Benchmark for SmCo2Ge2 (I4/mmm)

Lattice constant a
- calculated, PBEsol: 3.931 Å
- lab: 4.008 Å (single crystal, 295 K, single-crystal X-ray diffraction)
- lab: 4.016 Å (CeAl2Ga2 type)
- lab: 4.01 Å (powder X-ray diffraction)

Lattice constant c
- calculated, PBEsol: 10.25 Å
- lab: 10.14 Å (single crystal, 295 K, single-crystal X-ray diffraction)
- lab: 10.12 Å (powder X-ray diffraction)
- lab: 10.133 Å (CeAl2Ga2 type)